AlGaZnNi (space group F4̄3m, no. 216) by DFT (PBEsol) -> theoretical band gap 0.00 eV
chalcopyrite magnesium germanium arsenide by r2SCAN0 -> atomic volume 24.1 A^3/atom
In₅GaP₄Bi₂ (space group P3m1, no. 156) by r2SCAN meta-GGA -> heat of formation -0.17 eV/atom
CdHgSe2 (space group P-4m2), at 8 GPa by Stillinger-Weber (force field) -> lowest zone-centre optic mode frequency (negative when imaginary) 49.32 cm-1
ZnLiNO₄ (space group I4̄, no. 82) by r2SCAN+rVV10 (remark: doubtful) -> directional harmonic mean hole mass ⟨1/m_h*⟩⁻¹ 3.370 mₑ
LuTi2Ga4 (space group I4/mmm) by r2SCAN meta-GGA (remark: without LO-TO splitting) -> maximum zone-center phonon frequency (no LO-TO splitting) 306 cm-1
PtZrS₃Te (space group P3m1, no. 156) by rVV10 -> lowest zone-centre optic mode frequency (negative when imaginary) 23.27 cm-1
Au5Ag (space group P-62m) by TM -> average DOS within approximately ±0.2 eV of the Fermi level 0.293 states/eV per atom
MnTi₄ (space group I4/m, no. 87) by RPA@r2SCAN -> heat of formation -0.08 eV/atom
BiSF (space group Pnma, no. 62) by DFT-LDA -> heat of formation -1.34 eV/atom
Zn₂AgAu₂Ca (space group P3̄m1, no. 164) by DFT (PBEsol) -> bulk modulus B_0 76 GPa
Mg₂LaSi₂ (space group I4/mmm, no. 139) by DFT (PBEsol) -> resistivity ρ at 300 K 17.8 uOhm cm
Al₂SSe₂ (space group Cm, no. 8) by DFT (PBEsol) -> speed of sound (shear waves, polycrystal) 2.404 km s⁻¹, Debye temperature derived from elastic moduli 277.5 K
MoTaW4 (space group Cmmm) by EAM (force field) -> bulk modulus B_0 279 GPa
CuScMg (space group I4mm, no. 107) by r2SCAN meta-GGA -> theoretical band gap 0.00 eV
Na2LiTlI4 (space group Cmmm), +0.5% biaxial strain in the (010) plane by PET-MAD-S 1.6 (machine-learned potential) -> atomic volume 34.3 A^3/atom
CuAl2-type iron digermanide, P = 6 GPa by r2SCAN meta-GGA -> unit-cell edge length a 5.814 Å, lattice parameter c 4.838 Å, ρ 8.169 g cm⁻³, average distance from each atom to its closest neighbor 2.480 Å, d_min(Ge–first shell) 2.510 Å, largest Ge–ligand distance in the first coordination shell 3.110 Å [experimental value: FeGe2 (I4/mcm) at ambient pressure: a = 5.908, c = 4.955 Å (295 K); FeGe2 (tetragonal, I4/mcm) at ambient pressure: density 7.7 g/cm³]
GaInAuTi (space group Pmmm, no. 47) by r2SCAN meta-GGA -> atomic volume 17.6 A^3/atom
AgCuAl2S2Te2 (space group C2) by optPBE-vdW -> m_e* 0.17 mₑ
TiSe₂Br₂ (space group C2/m, no. 12), lattice fixed to that of ZrSe₂Br₂ by PET-OMAD-S+D3(BJ) (machine-learned potential) -> lowest zone-centre optic mode frequency (negative when imaginary) 58.81 cm-1
RuSc₂PbO₆ (space group R3, no. 146) by DFT (PBEsol) -> lowest zone-centre optic mode frequency (negative when imaginary) 70.90 cm-1
Zn₂BeMgTe₄ (space group P3m1, no. 156) by DFT-LDA -> theoretical band gap 1.47 eV
L12 CrPt3 (space group Pm-3m), -0.75% biaxial strain in the (001) plane by DFT (PBEsol) -> average DOS within approximately ±0.2 eV of the Fermi level 1.167 states/eV per atom, spin polarisation of the electronic states near the Fermi level 58.34 %, largest local magnetic moment (spin contribution) 2.667 Bohr magnetons, strain-induced change in total energy 1.940 meV atom⁻¹, mean in-plane stress σ_∥ (positive = tensile) -2.974 GPa [experimental value: unstrained CrPt3 (Pm-3m): ordered moment 2.22 μB (for Cr, 300 K, ordered alloy)]
KPS (space group P2₁/m, no. 11) by r2SCAN meta-GGA -> atomic volume 27.2 A^3/atom